{"formula": "Mn3B4", "sg": "Immm, #71", "case": "biaxially strained by +1% in the (010) plane", "xc": "DFT-PBEsol", "volume [Å^3/atom]": 7.8, "measured": "unstrained Mn3B4 (Immm): volume = 8.24 Å³/atom (diffraction)"}
{"formula": "Mn2FeZnC", "sg": "P4/mmm", "xc": "PBEsol+SOC", "magnetic moment [μ_B/atom]": 1.16}
{"formula": "CdTiN2", "sg": "P3m1, #156", "case": "fixed ZnTiN2 cell", "xc": "DFT-HSE06", "computed VBM–CBM gap [eV]": 2.53}
{"formula": "Mo4SiC2P", "sg": "P-6m2, #187", "xc": "DFT-PBEsol", "formation energy per atom [eV per atom]": -0.24}
{"formula": "ordered Ge0.875Si0.125", "sg": "P-4m2, #115", "case": "uniaxial [100] strain of -1%", "xc": "GFN1-xTB (tight binding)", "energy relative to the unstrained structure [meV atom⁻¹]": 0.688, "tension-positive uniaxial stress [GPa]": -0.931}
{"formula": "Ag3TlHfS4", "sg": "P-43m, #215", "xc": "DFT-r2SCAN", "remark": "doubtful: two programs disagree under PBEsol", "S-wave velocity of the polycrystalline material [km/s]": 0.897, "Debye temperature from elastic constants [K]": 101.0}
{"formula": "La2Ru3Pd4", "sg": "Fmmm, #69", "xc": "DFT-r2SCAN", "computed VBM–CBM gap [eV]": 0.00}
{"formula": "GeH3Cl", "sg": "Cmc21, #36", "case": "fixed SiH3Cl cell", "xc": "HSE06+D3", "conduction-band effective mass [m_e]": 0.57}
{"formula": "TaMoCN", "sg": "R-3m, #166", "xc": "DFT-r2SCAN", "density ρ [g/cm^3]": 11.67, "average nearest-neighbour interatomic distance [Å]": 2.166, "cell parameter a [Å]": 3.141, "cell length c [Å]": 30.27, "average Mo-site bond length (6 nearest neighbors) [Å]": 2.204}
{"formula": "Hf2PtNiSi2", "sg": "R3m", "xc": "B3LYP", "computed minimum direct band gap [eV]": 2.313}
{"formula": "Nb5Ni2", "sg": "I4/mmm, #139", "case": "at 16 gigapascals", "xc": "r2SCAN+rVV10", "volume [Å^3/atom]": 14.7}
{"formula": "ordered VS0.5Se1.5", "sg": "Pmm2, #25", "xc": "rVV10", "density of states N(E) averaged over approximately EF ± 0.4 eV [states/eV per atom]": 0.418, "degree of spin polarisation around EF [%]": -27.06, "maximum site-projected spin moment [Bohr magnetons]": 0.918}